We ran DFT-r2SCAN on cubic LaH₂ and found that its DOS within ~0.4 eV of E_F is 0.299 states/eV per atom, its direction-averaged Drude plasma frequency is 3.962 eV and its mean ρ_0 × λ over crystal directions is 17.43 10⁻¹⁶ Ω m². When LaH2 (Fm-3m) is measured, the plasma energy is 3.88 eV (film, ellipsometry).
When 2H-WSe₂ (under +3% shear between [112̄0] and [0001]) is calculated with GW (G0W0@PBE), the computed E_g is 1.5 eV. In experiments on unstrained WSe2 (P63/mmc), the band gap is 1.2 eV (indirect).